First-principles data

Na2LiCoH6 [P-3m1]
functional: r²SCANh
computed minimum vertical band gap: 3.593 eV

YAl3B2N6 [P3m1], at p = 10 GPa
functional: optB88-vdW
computed minimum vertical band gap: 2.089 eV

HfZrSi4C6 [Cm], +2% biaxial (001) strain at constant perpendicular cell length
functional: hybrid DFT (HSE06)
computed minimum vertical band gap: 1.290 eV
m_h* (harmonic average over directions): 0.900 m_e
average in-plane stress (σ_xx + σ_yy)/2 (tensile > 0): 8.695 GPa

Lu2HfN2S2 [I4/mmm]
functional: hybrid DFT (HSE06)
computed minimum vertical band gap: 1.769 eV

copper germanium selenide [Cmc21]
functional: N12-SX
computed minimum vertical band gap: 0.871 eV
measured: Cu2GeSe3 (Imm2): band gap = 0.78 eV

wurtzite beryllium oxide [P63mc], +1.8% [11-20]/[1-100] shear strain
functional: DSH
computed minimum vertical band gap: 11.48 eV
measured: unstrained BeO (P63mc): band gap = 10.4 eV

In2Al2PAs3 [Cmm2], -3% biaxial strain parallel to (001)
functional: HSE03
computed minimum vertical band gap: 1.515 eV

cubic cadmium selenide [F-43m], +2.4% biaxial strain parallel to (110)
functional: GW (G0W0@HSE06)
computed minimum vertical band gap: 1.622 eV
measured: unstrained CdSe (zincblende, F-43m): band gap = 1.7 eV (300 K)

Mg4CdBeS6 [P2/m]
functional: SCAN0
computed minimum vertical band gap: 4.136 eV

C4H20B4Cl2N2O6 [P-1], at p = 2 GPa
functional: HSE06+D3
computed minimum vertical band gap: 5.368 eV

zinc sulphide [P63mc], +1% biaxial strain parallel to (0001)
functional: HSE06@PBE
computed minimum vertical band gap: 3.190 eV
measured: unstrained ZnS (zincblende, F-43m): band gap = 3.8 eV (direct)

MgAlGaHfO6 [R3]
functional: r²SCAN+rVV10
computed minimum vertical band gap: 5.495 eV

CuAl2S3I [Cm], uniaxial [100] strain of +3%
functional: hybrid DFT (HSE06)
computed minimum vertical band gap: 2.835 eV
E(ε) − E(0): 4.791 meV/atom
axial stress under uniaxial loading (tensile positive): 2.241 GPa

Sn3SiS4Se4 [P2/m], +1.5% biaxial strain in the (100) plane
functional: HSE06+D3
computed minimum vertical band gap: 1.751 eV
E(ε) − E(0): 5.103 meV/atom
average in-plane stress (σ_xx + σ_yy)/2 (tensile > 0): 2.237 GPa

C13H12N2O2 [P-1], +2.4% biaxial strain in the (001) plane, other dimensions held
functional: HSE06+D3
computed minimum vertical band gap: 3.752 eV
m_h* (harmonic average over directions): 5.073 m_e
E(ε) − E(0): -0.109 meV/atom
average in-plane stress (σ_xx + σ_yy)/2 (tensile > 0): 0.396 GPa

Sn3Si3N8 [C2]
functional: WC
computed minimum vertical band gap: 1.519 eV

BaBiCuTe3 [Cmcm]
functional: B3PW91
computed minimum vertical band gap: 2.002 eV
median of the energy distribution of optical transitions: 4.216 eV

GaAl5SbAs5 [Pmm2]
functional: B1WC
computed minimum vertical band gap: 1.754 eV

PbCdSe2 [P3m1]
functional: DFT (r2SCAN)
computed minimum vertical band gap: 1.428 eV

C2HgN2Se2 [P21/c], -2% uniaxial strain along [010]
functional: r²SCAN+D4
computed minimum vertical band gap: 2.586 eV

rutile tin dioxide
functional: DFT (PBEsol)
remark: doubtful: two programs disagree under PBEsol
computed minimum vertical band gap: 0.876 eV
measured: band gap = 3.6 eV (300 K, optical)

SrZn7O8 [P3m1], fixed CaZn7O8 cell
functional: DFT (r2SCAN)
computed minimum vertical band gap: 1.469 eV

RbTaCl6 [C2/m]
functional: sX-LDA
computed minimum vertical band gap: 3.365 eV
m_h* (harmonic average over directions): 1.921 m_e

Mg7ZnO8 [R-3m]
functional: revM06
computed minimum vertical band gap: 7.773 eV

Mg2Ta2O7 [C2/m], uniaxial [100] strain of -0.5%
functional: hybrid DFT (HSE06)
computed minimum vertical band gap: 5.584 eV
median of the energy distribution of optical transitions: 10.46 eV

stannite CuMn2InSe4, uniaxial [110] strain of +1%
functional: LC-ωPBE
computed minimum vertical band gap: 6.426 eV
largest on-site spin moment: 4.536 μ_B

α-niobium dioxide, +2.4% [001]/[110] shear strain
functional: DFT (PBEsol)
computed minimum vertical band gap: 0.529 eV

C6H4ClN3 [P-1]
functional: rVV10
computed minimum vertical band gap: 2.694 eV

Pb2MgSnTe4 [R3m]
functional: hybrid DFT (HSE06)
computed minimum vertical band gap: 0.882 eV

Cs5AuO2Se [P4/mmm]
functional: DFT (PBEsol)
computed minimum vertical band gap: 1.298 eV

KAlTe2 [P42/m], +3% biaxial (001) strain at constant perpendicular cell length
functional: GW (G0W0@r²SCAN)
computed minimum vertical band gap: 4.322 eV

CCl3F3Si [C2/m]
functional: HSE12
computed minimum vertical band gap: 8.399 eV